SnGe3 (P-4m2, tetragonal) ((110) plane strained biaxially by +1%) was studied in DFT (PBEsol), where its volume equals 26.0 Å3/atom. R8 germanium was studied in DFT (PBEsol), where its volume equals 20.6 Å3/atom. In experiments on Ge (Fd-3m), the volume is 22.64 Å³/atom (298 K, diffraction). CaPbTi2O6 (Pmm2, orthorhombic) was studied in SevenNet-l3i5 (machine-learned potential), where its volume equals 13.6 Å3/atom. Cs2BaPbCl6 (P4/mmm, tetragonal) (at a pressure of 6 GPa) was studied in DFT (PBE), where its volume equals 33.6 Å3/atom. Within PBE+U, Eu3La3Al22 (Cm) is found to have a volume of 21.2 Å3/atom. Li4CaN2 (I4_1/amd, tetragonal) ((001) plane strained biaxially by +1.2%) was studied in DFT (PBEsol), where its volume equals 12.9 Å3/atom. Within r2SCAN meta-GGA, marcasite-type ruthenium diantimonide is found to have a volume of 21.5 Å3/atom. When it is measured, the volume is 21.05 Å³/atom (diffraction). In2GeSiO7 (Cm) (-2% biaxial strain in the (001) plane) was studied in DFT (PBEsol), where its volume equals 12.2 Å3/atom. Within MACE-MPA-0 (machine-learned potential), Sc4Fe2InAl (Pmmm, orthorhombic) ((010) plane strained biaxially by +1.2%) is found to have a volume of 18.4 Å3/atom. Within DFT (PBEsol), B2 ScAg is found to have a volume of 19.4 Å3/atom. In experiments on it, the volume is 19.86 Å³/atom (diffraction). rock-salt scandium monoselenide (Fm-3m, cubic) was studied in DFT (PBE), where its volume equals 20.6 Å3/atom. As measured, ScSe (Fm-3m) has a volume of 20.09 Å³/atom (diffraction). Al2AsSb (P4/mmm) was studied in PET-OMAD-S (machine-learned potential), where its volume equals 20.7 Å3/atom. HfNb4N5 (I4/m, tetragonal) was studied in PET-OMAD-S (machine-learned potential), where its volume equals 10.8 Å3/atom. Within PET-OMAD-S (machine-learned potential), LaY (R3m, rhombohedral) ((0001) plane strained biaxially by -0.5%) is found to have a volume of 32.4 Å3/atom. Within DFT (PBEsol), Ba2TiSnO6 (Amm2) is found to have a volume of 13.5 Å3/atom. TaW2MoSi8 (P2/m, monoclinic) was studied in PET-MAD-S 1.6 (machine-learned potential), where its volume equals 13.5 Å3/atom.